DFT results

r2SCAN meta-GGA gives tetragonal CuMg₄O₅ in I4/mmm, no. 139 a calculated VBM–CBM gap of 0.0 eV.

HSE06 hybrid DFT gives tetragonal In₂GaAlAs₄ in I4̄, no. 82 a calculated VBM–CBM gap of 1.2 eV.

r²SCAN+U predicts that orthorhombic copper(I) vanadate in Pnnm, no. 58 has a calculated VBM–CBM gap of 0.6 eV. When Cu3VO4 (I-42m) is measured, the optical gap is 1.17 eV (roughly, at an unstated temperature, by diffuse reflectance, on a powder).

r2SCAN meta-GGA predicts that rhombohedral V₃Re₃OsGe in R3̄m, no. 166 has a calculated VBM–CBM gap of 0.0 eV.

HSE06 hybrid DFT predicts that orthorhombic Ca₂AsN₃ in Cmc2₁, no. 36 has a calculated VBM–CBM gap of 3.9 eV.

HSE06 hybrid DFT gives hexagonal Rh₂(TeO₃)₃ in P6₃/m, no. 176 a calculated VBM–CBM gap of 3.0 eV.

HSE06 hybrid DFT predicts that monoclinic germanium arsenide in C2/c, no. 15 has a calculated VBM–CBM gap of 1.9 eV. Experimentally, GeAs (monoclinic layered, C2/m) has a band gap of 0.8 eV (single crystal, 77 K, scanning tunnelling spectroscopy).

HSE06 hybrid DFT gives orthorhombic Cd₂Al₂O₅ in Ima2, no. 46 a calculated VBM–CBM gap of 2.5 eV.

HSE06 with spin-orbit coupling gives Sr2Cd2Bi3 in C2/m a calculated VBM–CBM gap of 0.0 eV.

HSE06 hybrid DFT predicts that monoclinic Y₃ScAl₄O₁₂ in Pm, no. 6 has a calculated VBM–CBM gap of 6.6 eV.

HSE06 hybrid DFT predicts that tetragonal Mg₄MnO₅ in I4/m, no. 87 has a calculated VBM–CBM gap of 4.1 eV.

HSE06 hybrid DFT predicts that trigonal BiCdSbO₆ in P312, no. 149 has a calculated VBM–CBM gap of 2.2 eV.

HSE06 hybrid DFT gives cubic Ga₃AlP₄ in P4̄3m, no. 215 a calculated VBM–CBM gap of 2.3 eV.

HSE06 hybrid DFT predicts that orthorhombic Sr₂HfO₄ in Pbca, no. 61 has a calculated VBM–CBM gap of 5.7 eV.

HSE06 hybrid DFT gives monoclinic Zr₄O₆(OH)₄·H₂O in C2/c, no. 15 a calculated VBM–CBM gap of 5.5 eV.

r2SCAN meta-GGA gives hexagonal ThMg₇B₁₆ in P6/mmm, no. 191 a calculated VBM–CBM gap of 0.0 eV.